Calculated properties

Ta2NbN3 (P-6) was studied in MACE-MPA-0 (machine-learned potential), where its C44 equals 96.04 GPa.
NbF5 (I4/m) was studied in PET-OMat-S+D3(BJ) (machine-learned potential), where its C44 equals 10.18 GPa and its Poisson's ratio (Voigt–Reuss–Hill average) equals 0.218.
Within DFT (PBEsol), Pd (Fm-3m) is found to have a C44 of 78.63 GPa, a Poisson's ratio (Voigt–Reuss–Hill average) of 0.381, a longitudinal acoustic velocity (polycrystalline average) of 4.806 km s⁻¹, an aggregate shear-wave velocity VS of 2.111 km s⁻¹ and a Debye temperature ΘD from the average sound velocity of 290.3 K. Measurements on it find a C44 of 71.2 GPa (0 K, low-temperature limit), a Poisson's ratio of 0.39 (fcc), a longitudinal speed of sound of 4.68 km/s, a transverse speed of sound of 1932 m/s (polycrystal, 293 K) and a Debye temperature of 275 K (fcc, calorimetric, approximate).
Ga2PAs (P-4m2) (on the lattice of In2PAs) was studied in DFT (PBE) (remark: doubtful), where its C44 equals 30.87 GPa, its Poisson's ratio (Voigt–Reuss–Hill average) equals -0.026, its longitudinal acoustic velocity (polycrystalline average) equals 3.920 km s⁻¹, its aggregate shear-wave velocity VS equals 2.807 km s⁻¹ and its Debye temperature ΘD from the average sound velocity equals 297.8 K.
Within DFT-LDA, rock-salt VC is found to have a C44 of 203.6 GPa, a Poisson's ratio (Voigt–Reuss–Hill average) of 0.222, a longitudinal acoustic velocity (polycrystalline average) of 10.42 km s⁻¹, an aggregate shear-wave velocity VS of 6.231 km s⁻¹ and a Debye temperature ΘD from the average sound velocity of 1004 K. In the lab, VC (Fm-3m) shows a Poisson's ratio of 0.22 (298 K).
Within DFT (PBE), Pd2AuBi (Fm-3m) is found to have a C44 of 41.24 GPa and a Poisson's ratio (Voigt–Reuss–Hill average) of 0.404.
Within SevenNet-l3i5 (machine-learned potential), La3TiAl2O9 (P4/mmm) is found to have a C44 of 93.72 GPa, a Poisson's ratio (Voigt–Reuss–Hill average) of 0.298, a longitudinal acoustic velocity (polycrystalline average) of 7.048 km s⁻¹, an aggregate shear-wave velocity VS of 3.783 km s⁻¹ and a Debye temperature ΘD from the average sound velocity of 556.2 K.
Within DFT (PBE), purple plague (AuAl2) (Fm-3m) is found to have a C44 of 47.61 GPa, a Poisson's ratio (Voigt–Reuss–Hill average) of 0.333, a longitudinal acoustic velocity (polycrystalline average) of 4.548 km s⁻¹, an aggregate shear-wave velocity VS of 2.276 km s⁻¹ and a Debye temperature ΘD from the average sound velocity of 285.6 K. Experiment gives it a Debye temperature of 192 K (from 197Au recoil-free fraction, Mössbauer recoil-free fraction).
Al4NP2As (R3m) was studied in GFN1-xTB (tight binding), where its C44 equals 26.08 GPa.
body-centered cubic K was studied in vdW-DF, where its C44 equals 4.07 GPa and its Poisson's ratio (Voigt–Reuss–Hill average) equals 0.324. As measured, K (Im-3m) has a C44 of 1.9 GPa (bcc, 298 K) and a Poisson's ratio of 0.35 (bcc).
Within r²SCAN+D3(BJ), fluorite-type AuGa2 is found to have a C44 of 10.19 GPa, a Poisson's ratio (Voigt–Reuss–Hill average) of 0.447, a longitudinal acoustic velocity (polycrystalline average) of 3.210 km s⁻¹, an aggregate shear-wave velocity VS of 0.994 km s⁻¹ and a Debye temperature ΘD from the average sound velocity of 127.3 K. Experiment gives it a Debye temperature of 140 K (from 197Au recoil-free fraction, Mössbauer recoil-free fraction).
Within GFN1-xTB (tight binding), CSi3 (P-4m2) is found to have a C44 of 89.34 GPa.
Within r2SCAN meta-GGA, Li3Au (Fm-3m) is found to have a C44 of 26.63 GPa and a Poisson's ratio (Voigt–Reuss–Hill average) of 0.371.
ScGaMgO4 (R3m) was studied in SevenNet-0 (machine-learned potential), where its C44 equals 64.79 GPa, its Poisson's ratio (Voigt–Reuss–Hill average) equals 0.321, its longitudinal acoustic velocity (polycrystalline average) equals 7.437 km s⁻¹, its aggregate shear-wave velocity VS equals 3.817 km s⁻¹ and its Debye temperature ΘD from the average sound velocity equals 562.4 K.
B11 ZrAg (P4/nmm) was studied in PET-OMat-S (machine-learned potential), where its C44 equals 68.17 GPa, its Poisson's ratio (Voigt–Reuss–Hill average) equals 0.302, its longitudinal acoustic velocity (polycrystalline average) equals 4.417 km s⁻¹, its aggregate shear-wave velocity VS equals 2.351 km s⁻¹ and its Debye temperature ΘD from the average sound velocity equals 286.8 K.
B2 RuGa was studied in r2SCAN meta-GGA, where its C44 equals 123.2 GPa, its Poisson's ratio (Voigt–Reuss–Hill average) equals 0.302, its longitudinal acoustic velocity (polycrystalline average) equals 5.888 km s⁻¹, its aggregate shear-wave velocity VS equals 3.135 km s⁻¹ and its Debye temperature ΘD from the average sound velocity equals 438.0 K.